Calculations on Al4AsP3 [P-43m] with DFT-PBEsol yield a harmonic mean of the directional hole effective masses of 0.321 m₀, a modulus of rigidity (Hill average) of 44.12 GPa, a VRH-averaged elastic modulus E of 112.5 GPa, a max. Γ phonon freq. (computed cell) of 423.2 cm⁻¹, an energy relative to the composition-weighted average of AlAs and AlP in their F-43m forms of 5.259 meV atom⁻¹ and a Poisson's ratio (Hill) of 0.275. With HSE06@PBE, we obtain for B2AsSb [P-4m2] ((001) biaxial strain, ε∥ = +3.6%, ε⊥ = 0) a computed direct gap Eg,dir of 1.171 eV. Calculations on L12 lanthanum tristannide with DFT-PBEsol yield a max. Γ phonon freq. (computed cell) of 147.8 cm⁻¹, a Poisson's ratio (Hill) of 0.280, a polycrystalline longitudinal sound velocity of 3.720 km/s, a S-wave velocity of the polycrystalline material of 2.056 km/s and a Debye characteristic temperature from elastic data of 228.8 K. Experimentally, it has a Debye temperature of 205 K (calorimetric, experimental value quoted from Bucher et al.). With DFT-PBEsol, we obtain for khatyrkite (Al2Cu) a V/N of 14.5 Å3/atom. Experimentally, it has a volume of 14.96 Å³/atom (diffraction). With DFT-PBEsol, we obtain for ZrPtGe [F-43m] (at 12 GPa) a computed direct gap Eg,dir of 1.932 eV. With AIREBO (force field), we obtain for cubic diamond (carbon) ((001) biaxial strain, ε∥ = +2%, ε⊥ = 0) an E_strained − E_unstrained of 16.33 meV atom⁻¹ and a ⟨σ∥⟩ (tension positive) of 22.07 GPa. Calculations on ScInAlN3 [P3m1] (under uniaxial strain of +1% in the [0001] direction) with GW (G0W0@PBEsol) yield a computed direct gap Eg,dir of 3.489 eV. With GW (G0W0@PBE), we obtain for rock-salt SrTe [Fm-3m] (+3.6% biaxial strain in the (111) plane, other dimensions held) a computed direct gap Eg,dir of 3.690 eV. Experimentally, unstrained SrTe (Fm-3m) has a smallest direct gap of 3.6 eV (optical spectroscopy). Calculations on GaAlN2 [R3m] (+0.8% biaxial strain parallel to (0001)) with DFT-PBE yield a harmonic mean of the directional hole effective masses of 0.487 m₀. With DFT-HSE06, we obtain for RbLuS2 [R-3m] (keeping the RbLaS2 lattice) a computed band gap of 3.64 eV. As measured, RbLuS2 (R-3m) has a band gap of 4.0 eV (doped, band edge in photoluminescence excitation). With PET-MAD-S 1.6 (machine-learned potential), we obtain for Cs2HfI6 [Fm-3m] a modulus of rigidity (Hill average) of 5.48 GPa, a VRH-averaged elastic modulus E of 14.01 GPa, an elastic stiffness c11 of 15.67 GPa, an elastic stiffness c12 of 7.98 GPa, an elastic stiffness c44 of 6.95 GPa and a Poisson's ratio (Hill) of 0.279. With DFT-PBEsol, we obtain for AlB2-type niobium diboride (P = 2 GPa) a bulk elastic modulus of 311 GPa.